Computed values

Task: estimate the r2SCAN+rVV10 result for a (111)-oriented surface of dipotassium tungstate (Pnma).
Answer: ionization energy 5.84 eV

Q: What does r²SCAN give for cubic lutetia?
A: The magnetic moment is 0.00 μB per atom.

Task: estimate the HSE result for Y3Cu4ScW8O32 (C2).
Answer: ΔH_f -2.28 eV/atom

Task: estimate the r²SCAN result for Ge5Te6 (C2/m) (elements: metals).
Answer: ΔE for the lowest-energy site swap of two unlike atoms 0.96 eV

Task: estimate the HSE result for Na4O6 (Cc).
Answer: ΔH_f -0.85 eV/atom

Q: What does r²SCAN give for Bi3ErO6 (R-3)?
A: The volume per atom is 17.0 Å³/atom.

Task: estimate the r²SCAN result for BaMg5Ga3 (Cmcm).
Answer: K_0 41 GPa

Task: estimate the r²SCAN result for ZrCuKS3 (Cmcm).
Answer: ΔE for the lowest-energy site swap of two unlike atoms 2.23 eV

Task: estimate the HSE06+D3 result for SnHgB4C16N16 (P-3m1).
Answer: ΔH_f 0.38 eV/atom

Task: estimate the r²SCAN result for LiGe3SbTe5 (R3m).
Answer: crystallographic density D_x 5.80 g/cc, decomposition energy (negative if stable) 48 meV/atom and crystal binding energy relative to isolated atoms 2.91 eV/atom

Q: What does r2SCAN+rVV10 give for a (20-21)-oriented surface of KCs3 (P63/mmc)?
A: The WF is 2.12 eV.

Q: What does r²SCAN give for Sn2Au4K (I-4c2)?
A: The magnetic moment is 0.00 μB per atom.

Q: What does r²SCAN give for W2TbCsO8 (C2/c) (remark: 4f moments left out)?
A: The magnetic moment is 0.00 μB per atom.

Task: estimate the r²SCAN result for CoZn12Cd3Se16 (I-43m) (remark: the magnetic order is undecided).
Answer: magnetic moment 0.09 μB per atom

Q: What does r²SCAN give for a (11-28)-oriented surface of Ca3SbBO3 (P63/mmc)?
A: The surface energy σ is 0.91 J/m2.

Q: What does r²SCAN give for NbGa3 (Pm-3m)?
A: The volume per atom is 15.9 Å³/atom.
Experiment gives NbGa3 (I4/mmm) a volume of 15.65 Å³/atom (293 K, diffraction).

Task: estimate the r2SCAN+rVV10 result for RuIn15Ag16Te24Se8 (P1).
Answer: ΔH_f -0.32 eV/atom

Q: What does HSEsol give for Ca2ZnN2 (I4/mmm)?
A: The calculated minimum vertical gap between the valence and conduction bands is 1.99 eV, the crystallographic density D_x is 3.69 g/cc and the decomposition energy (negative if stable) is -85 meV/atom.
When it is measured, the smallest direct gap is 1.9 eV (crystalline Ca2ZnN2, powder).

Task: estimate the r2SCAN+rVV10 result for DyNaSe2 (R-3m) (remark: 4f levels left out).
Answer: calculated band gap 2.17 eV

Task: estimate the a search for surface states (r2SCAN) result for TaSb3O7 (P21).
Answer: surface band gap (semilocal DFT) 3.10 eV

Task: estimate the RPBE result for a (121)-oriented surface of Pd4Mn (I4/m).
Answer: E_ads(H) from RPBE -0.38 eV

Task: estimate the r²SCAN result for Ni3CuO (Pm-3m).
Answer: K_0 176 GPa

Task: estimate the HSE result for Na3AsSe3 (P213).
Answer: calculated band gap 2.85 eV

Q: What does r2SCAN+rVV10 give for a (120)-oriented surface of AsN9 (P21/c)?
A: The surface energy σ is 0.19 J/m2.